DFT results

B2 LiHg, +1.5% strain applied along the [110] axis by PET-OMat-S (machine-learned potential) => volume 18.7 Å³ per atom [expt.: unstrained LiHg (Pm-3m): volume = 17.76 Å³/atom (diffraction)]
rhombohedral K₄ZnAs₂ (space group R-3m) by PBEsol => lattice constant a 5.689 Å, lattice constant c 26.72 Å, density 2.472 g/cm³, mean distance to the nearest neighbour 2.896 Å [expt.: a = 5.753, c = 26.866 Å (293 K, diffraction structure refinement)]
rhombohedral Li₂HfWO₆ (space group R3), uniaxial strain ∥ [0001]: +3.6%, transverse dimensions constant by SevenNet-0 (machine-learned potential) => energy relative to the unstrained cell 9.550 meV/atom, uniaxial stress, positive in tension 7.556 GPa
orthorhombic SrPbHfTiO₆ (space group Pmmm), under biaxial strain of +3% in the (001) plane by PBEsol => lattice constant a 4.152 Å, lattice constant b 5.804 Å, lattice constant c 5.545 Å, density 7.670 g/cm³, mean distance to the nearest neighbour 2.152 Å, shortest distance from Ti to its first shell of neighbours 1.953 Å